Computed values

At the DFT (PBEsol) level, the (001) face of iron(II) fluoride (FeF2) in P4_2/mnm (film thickness 7.1 Å) (remark: not the ground state) shows a magnetic moment of 1.3 μB per atom.
According to RPBE, CoAg3 intermetallic in Pm-3m has a magnetic moment of 0.4 μB per atom.
At the revTPSS level, CdCoSn2O6 in R3 shows a magnetic moment of 0.3 μB per atom.
According to DFT (PBEsol), titanium nitride (TiN) in P-6m2 has a magnetic moment of 0.2 μB per atom.
At the HSEsol level, a two-dimensional crystal of CdCl2-type manganese(II) chloride (layer count 2) (remark: not the ground state) shows a magnetic moment of 1.7 μB per atom.
At the DFT (LDA) level, the tetragonal rutile vanadium dioxide (100) surface (film thickness 6.8 Å) shows a magnetic moment of 0.3 μB per atom.
According to DFT (PBEsol), Fe3Pt3SbAs2 in P-62m has a magnetic moment of 0.9 μB per atom.
According to DFT (PBE), L10 MnGa has a magnetic moment of 1.3 μB per atom.
According to DFT (LDA), Ni in Fm-3m has a magnetic moment of 0.6 μB per atom. When it is measured, the saturation moment per atom is 0.6 μB (bulk).
At the DFT (PBE) level, the (010) face of iron diantimonide (FeSb2) in Pnnm (film thickness 6.5 Å) shows a magnetic moment of 0.5 μB per atom.
According to DFT (PBEsol), the (001) face of V4GaS8 (vanadium gallium sulfide) in F-43m (film thickness 9.6 Å) has a magnetic moment of 0.2 μB per atom.
At the BLYP level, the L12 VPt3 (111) surface (film thickness 8.9 Å) shows a magnetic moment of 0.2 μB per atom.
At the DFT (PBE) level, a (0001)-oriented film of cobalt (Co) (approx. thickness 8 Å, Cu instead of the outermost Co) shows a magnetic moment of 0.8 μB per atom.
According to DFT (PBEsol), the Mn2PAs (010) surface in Pmc2_1 (film thickness 5.9 Å) has a magnetic moment of 1.0 μB per atom.
According to DFT (PBEsol), Fe2CoNi intermetallic in P4/mmm has a magnetic moment of 1.9 μB per atom.
At the DFT (r2SCAN) level, 2H-barium cobaltite in P6_3/mmc shows a magnetic moment of 0.2 μB per atom.
At the DFT (PBE) level, the (110) face of tetrataenite (NiFe) (film thickness 3.6 Å) shows a magnetic moment of 1.8 μB per atom.
At the DFT (PBE) level, TiFeCo2 intermetallic in Fm-3m shows a magnetic moment of 1.3 μB per atom.
At the r2SCAN+rVV10 level, a two-dimensional crystal of vanadium(III) chloride (VCl3) in R-3 (1-layer slab) shows a magnetic moment of 0.5 μB per atom.
At the DFT (LDA) level, the HFeSe2 (010) surface in Pnnm (film thickness 5.9 Å) shows a magnetic moment of 0.5 μB per atom.
At the DFT (PBE) level, the (10-10) surface of hexagonal FeTe in P63/mmc (14.3 Å film) shows a magnetic moment of 1.0 μB per atom.
At the DFT (PBEsol) level, the (110) face of MnPtAs (manganese platinum arsenide) in F-43m (film thickness 8.4 Å) shows a magnetic moment of 1.3 μB per atom.
According to vdW-DF-C09, RuCo4 intermetallic in C2/m has a magnetic moment of 0.9 μB per atom.
According to DFT (PBEsol), the (11-20) surface of CoAg in R-3m (9.5 Å film) has a magnetic moment of 0.9 μB per atom.
According to DFT (PBEsol), the (110) face of Fe2CoNi2 intermetallic in I4/mmm (film thickness 3.5 Å) has a magnetic moment of 1.8 μB per atom.
According to DFT (LDA), Cu2In2HfSnO8 in Imm2 has a magnetic moment of 0.0 μB per atom.
According to DFT (r2SCAN), Fe3Sn intermetallic in Fm-3m has a magnetic moment of 1.8 μB per atom. Measurements on Fe3Sn (P63/mmc) find a saturation moment per atom of 1.7 μB (single crystal, 2 K, SQUID magnetometry).
According to DFT (PBEsol), the (010) face of RhCo4 intermetallic in Immm (film thickness 7.0 Å) has a magnetic moment of 1.5 μB per atom.
At the DFT (PBEsol) level, a (11-20)-oriented film of CoPd intermetallic (approx. thickness 8 Å, Pt instead of the outermost Pd) shows a magnetic moment of 1.1 μB per atom.
At the DFT (r2SCAN) level, Hg2MnReO6 (mercury manganese rhenium oxide) in Fm-3m (remark: not the ground state) shows a magnetic moment of 0.4 μB per atom.
According to DFT (LDA), chromium disulfide (CrS2) in I-42d has a magnetic moment of 0.7 μB per atom.
At the DFT (PBEsol) level, the (110) surface of HfCoIrSi2 in Cmme (7.1 Å film) shows a magnetic moment of 0.0 μB per atom.